Relaxed structures from a DFT study of F on O's site in Ga2O3 (R-3c)

They can include metastable forms and reference structures, such as a clean host or a free molecule. Learned potentials proposed many of the starting structures, and made any amorphous part.

A periodic cell (FGa32O47, charge +1), relaxed in r2SCAN:
80
Lattice="-4.9855 -8.6352 0 -9.971 0 0 -4.9855 -2.8784 -8.9624" pbc="T T T"
Ga -14.941 -8.619 -8.675
Ga -9.97 -8.637 -8.665
Ga -12.462 -4.31 -8.658
Ga -7.502 -4.326 -8.691
O -16.693 -8.72 -7.883
O -6.773 -2.747 -7.86
O -13.984 -10.063 -7.844
O -8.982 -10.09 -7.814
O -11.701 -8.771 -7.833
O -9.215 -7.065 -7.846
O -14.196 -7.048 -7.835
O -11.486 -5.754 -7.841
O -6.489 -5.727 -7.837
O -14.187 -4.409 -7.807
O -9.222 -4.449 -7.843
O -11.707 -2.729 -7.835
Ga -5.071 -2.868 -7.091
Ga -12.457 -7.197 -7.019
Ga -7.476 -7.157 -7.023
Ga -9.959 -2.88 -7.022
Ga -17.373 -9.974 -6.528
Ga -12.471 -10.068 -6.426
Ga -9.975 -5.762 -6.432
Ga -14.941 -5.747 -6.417
O -15.717 -10.203 -5.61
O -10.686 -10.248 -5.613
O -13.219 -8.507 -5.598
O -8.222 -8.52 -5.616
O -15.933 -7.188 -5.607
O -10.947 -7.206 -5.598
O -13.207 -5.879 -5.591
O -8.232 -5.89 -5.608
O -10.735 -4.196 -5.595
O -5.701 -4.151 -5.591
F -13.327 -2.882 -5.606
O -8.456 -2.88 -5.602
Ga -14.96 -8.632 -4.775
Ga -9.955 -8.648 -4.791
Ga -7.484 -4.328 -4.783
Ga -12.389 -4.422 -4.676
Ga -12.458 -7.236 -4.181
Ga -7.471 -7.197 -4.185
Ga -9.959 -2.88 -4.182
Ga -5.074 -2.891 -4.108
O -11.472 -8.667 -3.369
O -6.499 -8.639 -3.367
O -14.198 -7.324 -3.36
O -9.208 -7.345 -3.371
O -6.716 -5.619 -3.372
O -8.998 -4.333 -3.365
O -3.996 -4.303 -3.391
O -11.706 -3.027 -3.37
O -9.225 -1.305 -3.363
O -4.215 -1.347 -3.4
O -11.708 -5.671 -3.319
O -6.775 -3.008 -3.345
Ga -9.954 -5.777 -2.531
Ga -4.984 -5.757 -2.538
Ga -7.502 -1.43 -2.516
Ga -2.488 -1.448 -2.545
Ga -9.972 -8.646 -1.955
Ga -14.97 -8.632 -1.95
Ga -12.454 -4.319 -1.904
Ga -7.49 -4.316 -1.939
O -13.229 -8.764 -1.119
O -8.239 -8.775 -1.14
O -10.719 -7.076 -1.124
O -5.743 -7.07 -1.111
O -13.455 -5.758 -1.121
O -8.456 -5.758 -1.121
O -10.715 -4.445 -1.121
O -5.742 -4.449 -1.133
O -3.259 -2.755 -1.125
O -8.242 -2.743 -1.105
O -10.954 -1.441 -1.121
O -5.97 -1.44 -1.123
Ga -12.456 -7.197 -0.336
Ga -7.489 -7.2 -0.307
Ga -9.973 -2.872 -0.289
Ga -4.999 -2.883 -0.295

A periodic cell (FGa76O113, charge +1), relaxed in r2SCAN:
190
Lattice="7.4783 10.0743 4.4812 12.4638 -1.4392 -4.4812 -4.9855 11.5135 -4.4812" pbc="T T T"
O 5.694 10.2 -7.857
O 8.25 8.542 -7.808
O 8.469 11.498 -7.816
Ga 7.399 10.086 -7.092
Ga 10.048 11.615 -6.526
Ga 7.489 7.206 -6.417
Ga 4.978 11.516 -6.424
O 9.213 4.452 -5.602
O 6.503 5.766 -5.6
O 11.484 5.755 -5.596
O 4.233 7.068 -5.607
O 9.225 7.08 -5.589
O 1.737 8.766 -5.602
O 6.764 8.804 -5.591
O 11.704 8.759 -5.595
O 4.012 10.074 -5.601
F 9.12 10.073 -5.601
O 6.766 11.342 -5.61
O 1.74 11.382 -5.6
O 11.704 11.392 -5.606
O 4.235 13.076 -5.595
O 9.225 13.068 -5.61
O 6.503 14.379 -5.599
O 11.484 14.393 -5.605
O 9.214 15.693 -5.599
Ga 7.473 4.314 -4.778
Ga 12.467 4.311 -4.779
Ga -0.001 8.635 -4.779
Ga 4.975 8.628 -4.78
Ga 7.491 12.942 -4.784
Ga 2.493 12.952 -4.775
Ga 12.473 12.961 -4.771
Ga 9.968 17.263 -4.774
Ga 10.052 8.533 -4.673
Ga 12.465 1.439 -4.191
Ga 9.973 5.714 -4.181
Ga 4.985 5.76 -4.185
Ga -2.486 10.084 -4.188
Ga 2.49 10.072 -4.185
Ga 12.475 10.078 -4.183
Ga 4.993 14.387 -4.181
Ga 9.981 14.393 -4.182
Ga 12.442 18.695 -4.206
Ga 7.398 10.06 -4.109
O 8.454 0.004 -3.359
O 10.734 1.295 -3.351
O 8.237 3.007 -3.361
O 13.222 3.002 -3.362
O 5.97 4.322 -3.365
O 10.957 4.298 -3.357
O 3.249 5.629 -3.364
O 8.237 5.627 -3.36
O 13.222 5.619 -3.356
O 0.753 7.327 -3.361
O 5.748 7.336 -3.371
O -1.513 8.642 -3.359
O 3.467 8.63 -3.363
O 8.469 8.648 -3.386
O 13.439 8.63 -3.356
O 0.753 9.946 -3.359
O 10.731 9.927 -3.364
O 3.238 11.645 -3.358
O 8.249 11.606 -3.394
O 13.22 11.647 -3.363
O -1.733 11.663 -3.356
O 5.974 12.935 -3.367
O 10.953 12.949 -3.362
O 0.977 12.961 -3.363
O 8.239 14.245 -3.365
O -1.734 14.304 -3.399
O 3.254 14.262 -3.36
O 13.224 14.267 -3.361
O 5.744 15.955 -3.357
O 10.734 15.961 -3.361
O 15.718 15.981 -3.354
O 8.46 17.261 -3.358
O 13.453 17.288 -3.353
O 10.719 18.577 -3.362
O 10.729 7.283 -3.32
O 5.693 9.947 -3.346
Ga 4.988 2.886 -2.546
Ga 9.97 2.868 -2.533
Ga 14.958 2.918 -2.541
Ga -2.483 7.196 -2.537
Ga 2.489 7.194 -2.536
Ga 7.481 7.192 -2.533
Ga 12.48 7.183 -2.514
Ga 0.011 11.514 -2.537
Ga 4.962 11.527 -2.517
Ga 9.977 11.508 -2.534
Ga 14.956 11.519 -2.533
Ga 2.501 15.833 -2.535
Ga 7.48 15.821 -2.534
Ga 12.473 15.835 -2.536
Ga 9.97 20.149 -2.538
Ga 2.494 4.321 -1.95
Ga 0.005 8.63 -1.952
Ga 4.992 -0.001 -1.949
Ga 7.485 4.318 -1.948
Ga 12.46 4.312 -1.942
Ga 4.973 8.632 -1.938
Ga 9.98 8.636 -1.896
Ga 14.953 8.637 -1.946
Ga 2.487 12.96 -1.947
Ga 7.473 12.955 -1.945
Ga 12.461 12.956 -1.945
Ga 17.447 12.956 -1.947
Ga 0.006 17.271 -1.948
Ga 4.986 17.272 -1.943
Ga 9.968 17.269 -1.945
O 4.237 1.571 -1.129
O 1.509 2.876 -1.122
O 6.503 2.879 -1.124
O -0.759 4.182 -1.119
O 4.235 4.193 -1.131
O 9.22 4.182 -1.12
O 1.737 5.885 -1.121
O 6.725 5.889 -1.124
O 11.71 5.878 -1.108
O 16.692 5.883 -1.121
O 4.003 7.196 -1.122
O 8.988 7.196 -1.117
O 13.977 7.193 -1.115
O 1.736 8.507 -1.119
O 6.724 8.511 -1.133
O 11.714 8.502 -1.108
O 16.689 8.503 -1.128
O 4.224 10.207 -1.113
O 9.211 10.203 -1.12
O 14.2 10.205 -1.12
O 1.505 11.516 -1.119
O 6.498 11.513 -1.125
O 11.481 11.508 -1.125
O 16.467 11.518 -1.12
O 4.225 12.827 -1.119
O 9.213 12.816 -1.13
O 14.197 12.823 -1.12
O 1.74 14.528 -1.119
O 6.72 14.521 -1.121
O 11.709 14.524 -1.121
O 4.005 15.837 -1.115
O 8.99 15.827 -1.123
O 1.739 17.145 -1.117
O 6.722 17.141 -1.12
O 4.229 18.847 -1.111
O 6.496 20.156 -1.115
Ga 2.502 1.439 -0.342
Ga 9.971 5.749 -0.288
Ga 4.987 5.761 -0.3
Ga 2.49 10.075 -0.29
Ga 7.472 10.076 -0.288
Ga 12.469 10.076 -0.289
Ga 17.434 10.077 -0.304
Ga 4.983 14.396 -0.292
Ga 9.97 14.389 -0.297
Ga 2.491 18.71 -0.295
Ga 5.003 2.894 0.277
Ga 2.488 7.201 0.292
Ga 7.476 7.195 0.294
Ga 12.466 7.188 0.308
Ga 4.978 11.517 0.301
Ga 9.973 11.514 0.295
Ga 14.953 11.515 0.296
Ga 2.498 15.844 0.3
Ga 7.481 15.832 0.295
O 5.75 4.456 1.117
O 3.481 5.771 1.116
O 8.462 5.761 1.122
O 5.744 7.072 1.119
O 10.726 7.066 1.125
O 3.245 8.767 1.119
O 8.234 8.765 1.118
O 13.218 8.763 1.124
O 5.964 10.077 1.119
O 10.949 10.074 1.12
O 3.243 11.388 1.122
O 8.234 11.385 1.12
O 13.217 11.386 1.119
O 5.74 13.082 1.121
O 10.725 13.082 1.117
O 3.473 14.399 1.123
O 8.459 14.389 1.118
O 5.744 15.702 1.121
Ga 4.982 8.636 1.94
Ga 9.971 8.636 1.945
Ga 7.474 12.953 1.944
Ga 7.473 10.074 2.524
O 6.5 8.638 3.366
O 9.211 9.946 3.36
O 6.722 11.637 3.371

A periodic cell (FGa32O47, charge +1), relaxed in HSE06:
80
Lattice="-4.9855 -8.6352 0 -9.971 0 0 -4.9855 -2.8784 -8.9624" pbc="T T T"
Ga -14.94 -8.62 -8.67
Ga -9.971 -8.635 -8.664
Ga -12.463 -4.31 -8.654
Ga -7.503 -4.326 -8.689
O -16.695 -8.719 -7.882
O -6.771 -2.746 -7.862
O -13.982 -10.065 -7.844
O -8.982 -10.087 -7.817
O -11.702 -8.77 -7.833
O -9.214 -7.065 -7.846
O -14.195 -7.047 -7.834
O -11.486 -5.754 -7.84
O -6.487 -5.725 -7.838
O -14.19 -4.405 -7.805
O -9.223 -4.446 -7.843
O -11.706 -2.727 -7.84
Ga -5.071 -2.862 -7.092
Ga -12.457 -7.196 -7.018
Ga -7.475 -7.151 -7.023
Ga -9.963 -2.879 -7.021
Ga -17.37 -9.972 -6.531
Ga -12.471 -10.067 -6.424
Ga -9.975 -5.763 -6.43
Ga -14.937 -5.746 -6.413
O -15.715 -10.198 -5.613
O -10.687 -10.247 -5.611
O -13.219 -8.51 -5.598
O -8.22 -8.518 -5.619
O -15.931 -7.188 -5.606
O -10.946 -7.208 -5.597
O -13.204 -5.879 -5.588
O -8.232 -5.889 -5.609
O -10.732 -4.2 -5.594
O -5.704 -4.152 -5.595
F -13.317 -2.88 -5.606
O -8.456 -2.88 -5.603
Ga -14.959 -8.633 -4.775
Ga -9.951 -8.649 -4.792
Ga -7.486 -4.328 -4.784
Ga -12.386 -4.421 -4.676
Ga -12.46 -7.243 -4.182
Ga -7.471 -7.197 -4.186
Ga -9.962 -2.878 -4.184
Ga -5.072 -2.896 -4.11
O -11.473 -8.668 -3.368
O -6.5 -8.639 -3.366
O -14.198 -7.325 -3.358
O -9.207 -7.343 -3.37
O -6.718 -5.62 -3.372
O -8.997 -4.328 -3.363
O -3.996 -4.306 -3.391
O -11.703 -3.028 -3.367
O -9.223 -1.309 -3.362
O -4.221 -1.35 -3.399
O -11.711 -5.672 -3.324
O -6.77 -3.009 -3.343
Ga -2.491 -1.449 -2.551
Ga -9.956 -5.773 -2.536
Ga -4.986 -5.758 -2.54
Ga -7.502 -1.432 -2.514
Ga -9.974 -8.645 -1.953
Ga -14.97 -8.635 -1.95
Ga -12.455 -4.316 -1.901
Ga -7.489 -4.315 -1.936
O -13.229 -8.765 -1.12
O -8.24 -8.776 -1.141
O -10.719 -7.072 -1.128
O -5.744 -7.072 -1.111
O -13.453 -5.758 -1.121
O -8.459 -5.759 -1.122
O -10.719 -4.447 -1.116
O -5.742 -4.448 -1.134
O -3.26 -2.754 -1.124
O -8.243 -2.745 -1.103
O -10.957 -1.442 -1.122
O -5.97 -1.44 -1.121
Ga -12.455 -7.201 -0.343
Ga -7.489 -7.201 -0.309
Ga -9.974 -2.872 -0.291
Ga -5 -2.883 -0.294

A periodic cell (FGa32O47, net moment 1 μB), relaxed in HSE06 with forces of up to 0.10 eV/Å left:
80
Lattice="-4.9855 -8.6352 0 -9.971 0 0 -4.9855 -2.8784 -8.9624" pbc="T T T"
Ga -14.94 -8.62 -8.672
Ga -9.971 -8.636 -8.665
Ga -12.462 -4.31 -8.656
Ga -7.501 -4.325 -8.688
O -16.69 -8.717 -7.883
O -6.773 -2.747 -7.861
O -13.986 -10.065 -7.845
O -8.983 -10.087 -7.819
O -11.701 -8.769 -7.834
O -9.214 -7.065 -7.847
O -14.195 -7.05 -7.835
O -11.486 -5.755 -7.842
O -6.49 -5.728 -7.84
O -14.187 -4.408 -7.809
O -9.221 -4.448 -7.844
O -11.705 -2.729 -7.837
Ga -5.071 -2.865 -7.094
Ga -12.457 -7.197 -7.019
Ga -7.475 -7.155 -7.025
Ga -9.96 -2.881 -7.022
Ga -17.373 -9.969 -6.53
Ga -12.471 -10.068 -6.423
Ga -9.974 -5.763 -6.43
Ga -14.94 -5.746 -6.415
O -15.716 -10.199 -5.613
O -10.688 -10.245 -5.612
O -13.22 -8.509 -5.598
O -8.223 -8.517 -5.617
O -15.93 -7.187 -5.606
O -10.945 -7.207 -5.597
O -13.206 -5.881 -5.591
O -8.232 -5.888 -5.609
O -10.734 -4.199 -5.595
O -5.706 -4.153 -5.594
F -13.32 -2.88 -5.605
O -8.455 -2.879 -5.601
Ga -14.959 -8.632 -4.775
Ga -9.954 -8.649 -4.791
Ga -7.486 -4.327 -4.783
Ga -12.388 -4.425 -4.677
Ga -12.46 -7.239 -4.181
Ga -7.471 -7.197 -4.186
Ga -9.96 -2.878 -4.183
Ga -5.074 -2.894 -4.109
O -11.476 -8.667 -3.367
O -6.501 -8.639 -3.367
O -14.197 -7.325 -3.358
O -9.207 -7.342 -3.369
O -6.718 -5.622 -3.37
O -9 -4.331 -3.364
O -3.998 -4.305 -3.391
O -11.703 -3.026 -3.368
O -9.224 -1.308 -3.361
O -4.219 -1.348 -3.396
O -11.708 -5.673 -3.321
O -6.773 -3.008 -3.342
Ga -9.956 -5.774 -2.534
Ga -4.985 -5.758 -2.54
Ga -7.501 -1.433 -2.516
Ga -2.49 -1.448 -2.549
Ga -9.972 -8.644 -1.953
Ga -14.97 -8.633 -1.948
Ga -12.456 -4.318 -1.904
Ga -7.489 -4.317 -1.936
O -13.228 -8.764 -1.12
O -8.239 -8.773 -1.14
O -10.719 -7.075 -1.125
O -5.746 -7.072 -1.112
O -13.452 -5.758 -1.121
O -8.456 -5.758 -1.12
O -10.717 -4.444 -1.12
O -5.743 -4.447 -1.132
O -3.258 -2.755 -1.124
O -8.242 -2.746 -1.104
O -10.953 -1.441 -1.121
O -5.968 -1.439 -1.121
Ga -12.456 -7.197 -0.339
Ga -7.489 -7.2 -0.307
Ga -9.972 -2.872 -0.29
Ga -4.999 -2.883 -0.295

A periodic cell (FGa32O47, charge +1), relaxed in DD-RSH-CAM with forces of up to 0.11 eV/Å left:
80
Lattice="-4.9855 -8.6352 0 -9.971 0 0 -4.9855 -2.8784 -8.9624" pbc="T T T"
Ga -14.941 -8.62 -8.671
Ga -9.971 -8.635 -8.666
Ga -12.463 -4.31 -8.655
Ga -7.502 -4.325 -8.69
O -16.695 -8.724 -7.879
O -6.77 -2.743 -7.863
O -13.981 -10.066 -7.845
O -8.98 -10.087 -7.817
O -11.703 -8.771 -7.833
O -9.214 -7.063 -7.846
O -14.196 -7.044 -7.835
O -11.483 -5.755 -7.84
O -6.485 -5.727 -7.839
O -14.192 -4.406 -7.807
O -9.223 -4.448 -7.843
O -11.707 -2.723 -7.839
Ga -5.072 -2.862 -7.091
Ga -12.457 -7.196 -7.016
Ga -7.474 -7.152 -7.021
Ga -9.963 -2.88 -7.02
Ga -17.37 -9.972 -6.53
Ga -12.473 -10.067 -6.427
Ga -9.975 -5.763 -6.432
Ga -14.937 -5.746 -6.414
O -15.713 -10.199 -5.615
O -10.687 -10.249 -5.611
O -13.217 -8.509 -5.597
O -8.219 -8.517 -5.619
O -15.933 -7.186 -5.606
O -10.947 -7.209 -5.597
O -13.203 -5.882 -5.588
O -8.23 -5.891 -5.609
O -10.73 -4.2 -5.592
O -5.704 -4.15 -5.594
F -13.315 -2.88 -5.606
O -8.458 -2.88 -5.603
Ga -14.959 -8.632 -4.773
Ga -9.951 -8.65 -4.79
Ga -7.488 -4.328 -4.781
Ga -12.386 -4.42 -4.677
Ga -12.459 -7.243 -4.183
Ga -7.47 -7.198 -4.187
Ga -9.962 -2.878 -4.185
Ga -5.072 -2.896 -4.111
O -11.471 -8.668 -3.368
O -6.498 -8.639 -3.366
O -14.198 -7.327 -3.358
O -9.208 -7.344 -3.37
O -6.719 -5.618 -3.372
O -8.995 -4.328 -3.362
O -3.995 -4.307 -3.392
O -11.705 -3.03 -3.368
O -9.224 -1.306 -3.362
O -4.224 -1.349 -3.397
O -11.711 -5.666 -3.328
O -6.769 -3.011 -3.342
Ga -2.491 -1.449 -2.55
Ga -9.956 -5.773 -2.535
Ga -4.986 -5.759 -2.539
Ga -7.501 -1.433 -2.513
Ga -14.97 -8.635 -1.951
Ga -9.975 -8.643 -1.953
Ga -12.456 -4.315 -1.902
Ga -7.49 -4.315 -1.937
O -13.227 -8.768 -1.121
O -8.24 -8.779 -1.14
O -10.72 -7.069 -1.129
O -5.743 -7.071 -1.111
O -13.454 -5.757 -1.121
O -8.462 -5.758 -1.121
O -10.72 -4.45 -1.115
O -5.741 -4.45 -1.134
O -3.258 -2.752 -1.122
O -8.243 -2.743 -1.102
O -10.959 -1.442 -1.122
O -5.972 -1.44 -1.12
Ga -12.456 -7.201 -0.343
Ga -7.49 -7.201 -0.308
Ga -9.975 -2.873 -0.29
Ga -5.001 -2.883 -0.292

A periodic cell (FGa32O47, net moment 1 μB), relaxed in DD-RSH-CAM with forces of up to 0.14 eV/Å left:
80
Lattice="-4.9855 -8.6352 0 -9.971 0 0 -4.9855 -2.8784 -8.9624" pbc="T T T"
Ga -14.94 -8.62 -8.674
Ga -9.97 -8.635 -8.667
Ga -12.462 -4.31 -8.658
Ga -7.499 -4.324 -8.689
O -16.69 -8.722 -7.879
O -6.771 -2.744 -7.862
O -13.985 -10.066 -7.846
O -8.982 -10.088 -7.818
O -11.702 -8.77 -7.835
O -9.214 -7.063 -7.847
O -14.196 -7.047 -7.836
O -11.484 -5.756 -7.842
O -6.489 -5.729 -7.842
O -14.189 -4.409 -7.811
O -9.22 -4.449 -7.844
O -11.706 -2.726 -7.836
Ga -5.071 -2.865 -7.092
Ga -12.457 -7.197 -7.018
Ga -7.474 -7.156 -7.023
Ga -9.96 -2.882 -7.02
Ga -17.373 -9.97 -6.53
Ga -12.473 -10.067 -6.426
Ga -9.974 -5.763 -6.433
Ga -14.939 -5.745 -6.417
O -15.715 -10.2 -5.614
O -10.688 -10.248 -5.612
O -13.219 -8.508 -5.597
O -8.222 -8.516 -5.617
O -15.932 -7.186 -5.605
O -10.946 -7.207 -5.597
O -13.205 -5.883 -5.59
O -8.23 -5.891 -5.609
O -10.733 -4.199 -5.593
O -5.706 -4.152 -5.593
F -13.317 -2.88 -5.605
O -8.457 -2.879 -5.601
Ga -14.959 -8.631 -4.773
Ga -9.954 -8.649 -4.789
Ga -7.488 -4.327 -4.78
Ga -12.388 -4.424 -4.677
Ga -12.459 -7.238 -4.183
Ga -7.47 -7.197 -4.188
Ga -9.96 -2.878 -4.185
Ga -5.075 -2.894 -4.111
O -11.474 -8.666 -3.366
O -6.499 -8.64 -3.367
O -14.197 -7.326 -3.359
O -9.207 -7.344 -3.369
O -6.719 -5.62 -3.369
O -9 -4.33 -3.363
O -3.997 -4.306 -3.392
O -11.704 -3.029 -3.369
O -9.225 -1.305 -3.361
O -4.221 -1.347 -3.395
O -11.707 -5.668 -3.325
O -6.771 -3.01 -3.342
Ga -9.956 -5.775 -2.532
Ga -4.985 -5.759 -2.538
Ga -7.5 -1.434 -2.515
Ga -2.49 -1.448 -2.547
Ga -9.973 -8.643 -1.954
Ga -14.97 -8.633 -1.95
Ga -12.456 -4.318 -1.906
Ga -7.49 -4.316 -1.938
O -13.226 -8.766 -1.121
O -8.239 -8.776 -1.14
O -10.721 -7.073 -1.125
O -5.745 -7.071 -1.112
O -13.454 -5.757 -1.121
O -8.458 -5.758 -1.12
O -10.718 -4.447 -1.119
O -5.742 -4.449 -1.132
O -3.256 -2.754 -1.122
O -8.242 -2.744 -1.104
O -10.955 -1.441 -1.122
O -5.969 -1.439 -1.12
Ga -12.457 -7.198 -0.337
Ga -7.49 -7.2 -0.305
Ga -9.973 -2.873 -0.29
Ga -4.999 -2.883 -0.294
